Calculated properties

Crystal & Space group & System & Method & Remark & Result & expt. \\
\hline
Sn$_6$SiC$_5$ & No. 8 & - & PET-OMAD-S (machine-learned potential) & - & formation energy 0.88 eV per atom & - \\
Sn4S2SeTe & Pm & -1.5% biaxial strain in the (001) plane & rev-vdW-DF2 & - & theoretical smallest direct gap 0.692 eV & - \\
NiAs$_2$O$_4$ & No. 135 & - & r²SCAN & - & magnetic moment 0.00 μB per atom & - \\
Mn2Co2Ta2O9 & P-3c1 & - & PBE+U & - & volume 11.7 Å³ per atom & - \\
Zn$_3$PAs & No. 67 & at 16 GPa & r²SCAN & - & density of states within about 0.2 eV of the Fermi level 0.108 states/eV per atom & - \\
Nb$_3$CrN$_4$ & No. 44 & under biaxial strain of -0.5% in the (010) plane & r²SCAN & - & density of states at the Fermi level 0.344 states/eV per atom; energy relative to the unstrained cell 1.156 meV/atom; mean in-plane stress, positive in tension -3.669 GPa & - \\
LiPdGaF$_6$ & No. 163 & - & SCAN & - & density of states within about 0.4 eV of the Fermi level 0.565 states/eV per atom & - \\
westerveldite (iron arsenide) & - & at 10 GPa & LDA & - & magnetic moment 0.00 μB per atom & - \\
YGa4BN6 & P3m1 & - & LDA & - & electron effective mass 0.23 electron masses & - \\
CuZnCr$_4$O$_8$ & No. 119 & ε$_{biax}$ = +3.6% in the (100) plane, all other strains zero & MACE-MPA-0 (machine-learned potential) & doubtful & energy relative to the unstrained cell 28.23 meV/atom; mean in-plane stress, positive in tension 10.91 GPa & - \\
wurtzite InP & P63mc & - & GFN1-xTB (tight binding) & - & elastic constant C44 20.33 GPa; Poisson's ratio (Hill average) 0.332; Vickers hardness (empirical estimate) 3.858 GPa; longitudinal speed of sound in a polycrystal 4.737 km/s; transverse speed of sound in a polycrystal 2.374 km/s; elastic Debye temperature 265.2 K & InP (F-43m): Poisson's ratio = 0.292 (isotropic average of measured elastic constants); InP (sphalerite, F-43m): Knoop hardness = 535 kgf/mm² (H15 load); InP (zincblende, F-43m): longitudinal speed of sound = 5.13 km/s (300 K), transverse speed of sound = 3.1 km/s (300 K), Debye temperature = 420 K (273 K, calorimetric) \\
Ti3MoSi8 & C222 & -1% biaxial strain in the (001) plane & GGA-PBEsol & - & lattice constant a 4.674 Å; lattice constant b 8.077 Å; lattice constant c 8.519 Å; density 4.794 g/cm³; mean distance to the nearest neighbour 2.508 Å; shortest distance from Si to its first shell of neighbours 2.495 Å & - \\
WTiO4 & Pmn21 & -1% biaxial strain in the (001) plane & r²SCAN & - & lattice constant a 2.827 Å; lattice constant b 9.454 Å; lattice constant c 4.837 Å; density 7.598 g/cm³; mean distance to the nearest neighbour 1.939 Å; shortest distance from Ti to its first shell of neighbours 1.891 Å & - \\
SrMgSe$_2$ & No. 166 & ε$_{biax}$ = +1.5% in the (0001) plane, all other strains zero & PBEsol+D3 & - & energy relative to the unstrained cell 4.452 meV/atom; mean in-plane stress, positive in tension 1.815 GPa & - \\
cubic palladium diselenide & - & under biaxial strain of +0.75% in the (110) plane & PET-OMAD-S (machine-learned potential) & - & energy relative to the unstrained cell 0.523 meV/atom; mean in-plane stress, positive in tension 0.630 GPa & - \\
GeSi2O6 & C2 & +2.4% biaxial strain in the (001) plane & GGA-PBEsol & - & electron effective mass 0.54 electron masses & - \\
Na$_2$Mn$_2$Ag$_3$O$_6$ & No. 162 & - & PBE+U & - & lattice constant a 5.633 Å; lattice constant c 6.232 Å & - \\
Ru3Co2Ni & P4/mmm & - & GGA-PBE & - & lowest optical phonon at the zone centre (negative if imaginary) 136.5 cm⁻¹ & - \\
Rb$_3$In & No. 225 & at 6 GPa & PET-OMat-S (machine-learned potential) & - & volume 36.2 Å³ per atom & - \\
WMoO6 & P4/mmm & at 9 GPa & GGA-PBE & without LO-TO splitting & highest zone-center phonon 1034 cm⁻¹ & - \\
ordered In$_{0.2}$Sc$_{0.8}$N & No. 87 & - & GGA-PBEsol & - & static dielectric constant 42.9 & - \\
Li$_2$PbSn & No. 123 & ε_[110] = -1.5%, uniaxial & vdW-DF-cx & - & volume 21.3 Å³ per atom & - \\
ReMn$_5$Pt$_2$ & No. 38 & - & GGA-PBEsol & doubtful & density of states within about 0.2 eV of the Fermi level 0.543 states/eV per atom & - \\
PtPdSi$_2$ & No. 26 & ε_[001] = -2%, uniaxial & r²SCAN & - & volume 14.8 Å³ per atom & - \\
LiAg$_2$ & No. 10 & ε_[010] = +1%, uniaxial & LDA & - & longest distance from Li to its first shell of neighbours 3.148 Å; mean transverse strain -0.514 % & - \\
AgCu$_3$O$_8$ & No. 38 & - & r²SCAN+rVV10 & - & density of states within about 0.4 eV of the Fermi level 0.540 states/eV per atom & - \\
MgZnHf$_2$O$_6$ & No. 146 & ε$_{biax}$ = -2.4% in the (0001) plane, all other strains zero & r²SCAN & - & electron effective mass 1.59 electron masses & - \\
cubic boron nitride & - & - & GGA-PBE & - & bulk modulus 374 GPa & bulk modulus = 369 GPa (cubic) \\
rutile-type CaBr2 & P42/mnm & at 1 GPa & r²SCAN & - & electron effective mass 0.77 electron masses & - \\
B$_4$N$_3$As & No. 38 & in the B$_4$N$_3$P lattice & LDA+SOC & - & density of states within about 0.4 eV of the Fermi level 0.065 states/eV per atom & - \\
As$_{2}$Cl$_{2}$NbSb & P3m1, No. 156 & - & PET-OMat-S (machine-learned potential) & doubtful: it includes the strain energy of another functional's geometry & formation energy -0.34 eV per atom & - \\
HfNbN$_2$ & No. 123 & - & GGA-PBEsol & - & volume 10.9 Å³ per atom & - \\